When K2GaF5 [P4/mmm] is calculated with r²SCAN, the lattice constant a is 5.914 Å, the cell parameter along the c axis is 3.852 Å, the calculated density is 2.994 g/cm3 and the mean nearest-neighbor separation is 2.120 Å.
When GaAl2As3 [I-4m2] (-1.2% biaxial strain in the (110) plane) is calculated with r²SCAN, the lattice constant a is 4.014 Å, the cell parameter along the c axis is 16.79 Å, the calculated density is 4.279 g/cm3, the mean nearest-neighbor separation is 2.445 Å, the min. Ga–1NN distance is 2.449 Å and the longest Ga bond length in the first coordination shell is 2.449 Å.
We ran r²SCAN on ordered AlAs0.2Sb0.8 [R3m] and found that its lattice constant a is 4.304 Å, its cell parameter along the c axis is 52.70 Å, its calculated density is 4.105 g/cm3, its mean nearest-neighbor separation is 2.608 Å, its min. Al–1NN distance is 2.469 Å and its longest Al bond length in the first coordination shell is 2.673 Å.
When Cs2RbTlCl4 [I4/mmm] (-2% uniaxial strain along [001]) is calculated with HSE, the lattice constant a is 6.854 Å, the cell parameter along the c axis is 13.38 Å, the calculated density is 3.684 g/cm3, the mean nearest-neighbor separation is 3.328 Å, the min. Tl–1NN distance is 3.275 Å and the longest Tl bond length in the first coordination shell is 3.427 Å.
We ran r²SCAN on V2TaSn [Cmcm] (-2.25% biaxial strain in the (001) plane) and found that its lattice constant a is 5.967 Å, its b-axis lattice constant is 9.154 Å, its cell parameter along the c axis is 4.617 Å, its calculated density is 10.58 g/cm3, its mean nearest-neighbor separation is 2.629 Å and its min. Ta–1NN distance is 2.605 Å.
We ran r²SCAN+D3(BJ) on Hf3Te2 [I4/mmm] and found that its lattice constant a is 3.678 Å, its cell parameter along the c axis is 18.21 Å, its calculated density is 10.66 g/cm3, its mean nearest-neighbor separation is 2.933 Å and its average nearest-neighbor distance around Te (CN = 5) is 2.933 Å. Experiment gives Hf3Te2 (I4/mmm) a = 3.684, c = 17.901 Å (cell quoted from ICSD entry 75936).
We ran r²SCAN on Mg4Se3Te [Cm] (+1% uniaxial strain along [010]) and found that its lattice constant a is 15.75 Å, its b-axis lattice constant is 4.357 Å, its cell parameter along the c axis is 7.423 Å, its calculated density is 3.407 g/cm3, its mean nearest-neighbor separation is 2.604 Å and its min. Mg–1NN distance is 2.568 Å.
We ran HSE on ordered ZnS0.6Te0.4 [C2] (-1.5% uniaxial strain along [010]) and found that its lattice constant a is 12.81 Å, its b-axis lattice constant is 5.624 Å, its cell parameter along the c axis is 9.072 Å, its calculated density is 4.869 g/cm3, its mean nearest-neighbor separation is 2.415 Å and its min. Zn–1NN distance is 2.360 Å.
When TaMoAs2 [Imm2] is calculated with r²SCAN, the lattice constant a is 3.375 Å, the b-axis lattice constant is 3.428 Å, the cell parameter along the c axis is 11.58 Å, the calculated density is 10.57 g/cm3, the mean nearest-neighbor separation is 2.578 Å and the min. As–1NN distance is 2.568 Å.
When GaAlPSb [P-4m2] (at 4.5 GPa) is calculated with r²SCAN, the lattice constant a is 4.025 Å, the cell parameter along the c axis is 11.42 Å, the calculated density is 4.480 g/cm3, the mean nearest-neighbor separation is 2.422 Å, the min. Sb–1NN distance is 2.556 Å and the longest Sb bond length in the first coordination shell is 2.572 Å.
We ran r²SCAN on Ga3BP3Sb [Amm2] and found that its lattice constant a is 3.819 Å, its b-axis lattice constant is 7.607 Å, its cell parameter along the c axis is 10.87 Å, its calculated density is 4.571 g/cm3 and its mean nearest-neighbor separation is 2.208 Å.
When SrMgZnAl [F-43m] (at 1.5 GPa) is calculated with GGA-PBEsol, the lattice constant a is 7.059 Å, the calculated density is 3.857 g/cm3 and the mean nearest-neighbor separation is 3.057 Å.
We ran GGA-PBEsol on InCu3O2 [R-3m] (at 5 GPa) and found that its lattice constant a is 5.549 Å, its calculated density is 6.526 g/cm3, its mean nearest-neighbor separation is 1.912 Å and its ΔV/V0 is -6.995 %.
When CoCuSn4 [P4/mmm] is calculated with r²SCAN, the lattice constant a is 4.428 Å, the cell parameter along the c axis is 6.286 Å, the calculated density is 8.049 g/cm3 and the mean nearest-neighbor separation is 2.696 Å.
We ran r²SCAN on MgTiSiO5 [Cc] and found that its lattice constant a is 6.817 Å, its b-axis lattice constant is 8.140 Å, its cell parameter along the c axis is 7.073 Å, its calculated density is 3.369 g/cm3, its mean nearest-neighbor separation is 1.727 Å and its conventional unit-cell parameter β is 115.1 degrees.
We ran r²SCAN on Mg3Cd3S4Se2 [P4mm] and found that its lattice constant a is 3.838 Å, its cell parameter along the c axis is 16.28 Å, its calculated density is 4.821 g/cm3 and its mean nearest-neighbor separation is 2.676 Å.
We ran GGA-PBEsol on Sb2Al3P5 [I-4m2] (at 3 GPa) and found that its lattice constant a is 3.775 Å, its cell parameter along the c axis is 31.18 Å, its calculated density is 3.583 g/cm3, its mean nearest-neighbor separation is 2.418 Å and its mean Sb-site bond distance (CN = 4) is 2.640 Å.
When TiAuAl [F-43m] is calculated with r²SCAN, the lattice constant a is 6.068 Å, the calculated density is 8.082 g/cm3, the mean nearest-neighbor separation is 2.627 Å and the minimum Au–neighbor distance d_min is 2.627 Å.
We ran GGA-PBEsol on SrZn2P2 [P-3m1] (at 6 GPa) and found that its lattice constant a is 3.958 Å, its cell parameter along the c axis is 6.833 Å, its calculated density is 5.021 g/cm3, its mean nearest-neighbor separation is 2.494 Å, its min. Zn–1NN distance is 2.382 Å and its longest Zn bond length in the first coordination shell is 2.454 Å. In experiments on SrZn2P2 (P-3m1) at ambient pressure, a = 4.1 Å (powder, Guinier X-ray diffraction).
When MgCdS2 [I41/amd] is calculated with HSE, the lattice constant a is 5.332 Å, the cell parameter along the c axis is 10.70 Å, the calculated density is 4.384 g/cm3, the mean nearest-neighbor separation is 2.610 Å and the average nearest-neighbor distance around S (CN = 6) is 2.670 Å.
When CoPtCu [Imm2] is calculated with GGA-PBEsol, the lattice constant a is 2.664 Å, the b-axis lattice constant is 3.610 Å, the cell parameter along the c axis is 7.768 Å, the calculated density is 14.12 g/cm3 and the mean nearest-neighbor separation is 2.561 Å.
When chalcostibite copper antimony disulphide [Pnma] is calculated with r²SCAN, the lattice constant a is 6.083 Å, the b-axis lattice constant is 3.791 Å, the cell parameter along the c axis is 14.56 Å, the calculated density is 4.934 g/cm3, the mean nearest-neighbor separation is 2.328 Å and the min. Sb–1NN distance is 2.439 Å. Measurements on it find a = 6.016, b = 3.797, c = 14.499 Å (powder XRD, on the paper's own axes) and a density of 4.95 g/cm³ (chalcostibite, natural mineral).
We ran r²SCAN on Li2SiS3 [Cmc21] and found that its lattice constant a is 11.62 Å, its b-axis lattice constant is 6.760 Å, its cell parameter along the c axis is 5.976 Å, its calculated density is 1.954 g/cm3, its mean nearest-neighbor separation is 2.207 Å and its min. Li–1NN distance is 2.416 Å. Measurements on Li2SiS3 (Cmc21) find a = 11.664, b = 6.735, c = 5.926 Å (300 K, powder X-ray diffraction, on the paper's own axes) and a density of 1.97 g/cm³ (equilibrium orthorhombic, calculated from lattice parameters).
We ran HSE on Pb6CdSTe6 [R3m] (+0.75% biaxial strain in the (0001) plane) and found that its lattice constant a is 4.543 Å, its cell parameter along the c axis is 76.53 Å, its calculated density is 7.843 g/cm3, its mean nearest-neighbor separation is 3.165 Å, its min. Pb–1NN distance is 3.042 Å and its longest Pb bond length in the first coordination shell is 3.261 Å.
When Sr2Bi2O7 [Imma] (-0.5% biaxial strain in the (010) plane) is calculated with HSE, the lattice constant a is 7.735 Å, the b-axis lattice constant is 10.83 Å, the cell parameter along the c axis is 7.832 Å, the calculated density is 7.141 g/cm3, the mean nearest-neighbor separation is 2.137 Å and the min. Sr–1NN distance is 2.389 Å.
When Zr3GeO8 [I-42m] (+1% biaxial strain in the (110) plane) is calculated with r²SCAN, the lattice constant a is 5.021 Å, the cell parameter along the c axis is 10.60 Å, the calculated density is 5.897 g/cm3, the mean nearest-neighbor separation is 1.947 Å, the min. Ge–1NN distance is 1.774 Å and the longest Ge bond length in the first coordination shell is 1.783 Å. Measurements on unstrained Zr3GeO8 (I-42m) find a = 5.005, c = 10.55 Å (neutron diffraction).
When TiZn [P4/mmm] is calculated with r²SCAN, the lattice constant a is 2.860 Å, the cell parameter along the c axis is 3.717 Å, the calculated density is 6.185 g/cm3 and the mean nearest-neighbor separation is 2.747 Å.
When Ag2Ga2GeO6 [C2/m] (at 12 GPa) is calculated with GGA-PBEsol, the lattice constant a is 4.956 Å, the b-axis lattice constant is 8.597 Å, the cell parameter along the c axis is 5.792 Å, the calculated density is 7.061 g/cm3, the mean nearest-neighbor separation is 1.940 Å and the min. Ga–1NN distance is 1.950 Å.
We ran r²SCAN on D03 Fe3Ge and found that its lattice constant a is 5.754 Å. In the lab, Fe3Ge (Fm-3m) shows a = 5.77 Å (nanostructure, HAADF-STEM).
We ran r²SCAN on AcZn2VN4 [I-42m] and found that its lattice constant a is 5.370 Å, its cell parameter along the c axis is 7.349 Å, its calculated density is 7.284 g/cm3, its mean nearest-neighbor separation is 1.980 Å, its min. Zn–1NN distance is 2.089 Å and its longest Zn bond length in the first coordination shell is 2.089 Å.
We ran r²SCAN on Ba2SrLa3Ca6 [I4mm] and found that its lattice constant a is 6.204 Å, its cell parameter along the c axis is 28.71 Å, its calculated density is 3.064 g/cm3, its mean nearest-neighbor separation is 3.839 Å and its average nearest-neighbor distance around Ba (CN = 14) is 4.355 Å.
We ran r²SCAN on LiIBr2 [P63/mmc] (-2% uniaxial strain along [1-100]) and found that its lattice constant a is 4.169 Å, its cell parameter along the c axis is 16.34 Å, its calculated density is 3.910 g/cm3, its mean nearest-neighbor separation is 2.732 Å, its min. Br–1NN distance is 2.725 Å and its longest Br bond length in the first coordination shell is 2.794 Å.